MnMg2BaH8 (P-3m1) | DFT-r2SCAN | formation energy: -0.38 eV atom⁻¹
ThCr2Si2-type Ni2BaAs2 | DFT-PBE | crystal density: 6.60 g/cm3 | signed distance to the hull of all other phases (positive above): -14 meV per atom | cohesion energy: 4.14 eV atom⁻¹ | total density of states (TDOS) at EF: 0.76 per eV per atom
Mn3Na2F12 (R3) | r²SCAN+U | formation energy: -2.75 eV atom⁻¹
AlGeSbO6 (P312) | DFT-r2SCAN | magnetic moment: 0.00 μB/atom
ordered Ge0.5Si0.5C (I-42d) | DFT-r2SCAN | volume: 11.1 Å³ per atom
VTiF6 (R-3) | r²SCAN+rVV10 | crystal density: 3.48 g/cm3 | signed distance to the hull of all other phases (positive above): -43 meV per atom | cohesion energy: 5.43 eV atom⁻¹
lutetium orthotantalate (LuTaO4) (P21) | DFT-r2SCAN | volume: 11.6 Å³ per atom; vs measured: LuTaO4 (P2/c): volume 11.92 Å³/atom (diffraction)
CaNaBN2 (Cmcm) | DFT-HSE06 | formation energy: -0.93 eV atom⁻¹
BeSrGe2S6 (P1) | r²SCAN, static, by perturbation theory | powder d_eff in the static limit: 15.42 pm/V | largest zero-frequency second-harmonic coefficient d for co-polarized fields: 25.04 pm/V
Co3Re3W2B4 (Pm) | DFT-r2SCAN | magnetic moment: 0.00 μB/atom
π-yttrium orthoborate | G0W0 from r²SCAN, before the exciton | calculated G₀W₀ quasiparticle gap (excitonic effects neglected): 8.30 eV
PtBa2LiO6 (Fm-3m) | DFT-r2SCAN | maximum magnetic moment on an individual atom: 0.79 Bohr magnetons | volume magnetization μ0M: 0.00 T | energy by which FM order is favored over the best competing order: -37 meV per magnetic atom
PdBa (Pnma) | DFT-r2SCAN | crystal density: 6.62 g/cm3 | signed distance to the hull of all other phases (positive above): 23 meV per atom | cohesion energy: 3.63 eV atom⁻¹ | total density of states (TDOS) at EF: 0.16 per eV per atom
ordered BeBr0.5Cl1.5 (Pc) | DFT-HSE06 | volume: 22.9 Å³ per atom
Al2PdMg (Fm-3m) | DFT-r2SCAN | formation energy: -0.31 eV atom⁻¹
BaAg3P2O8 (C2/m) | DFT-r2SCAN | magnetic moment: 0.00 μB/atom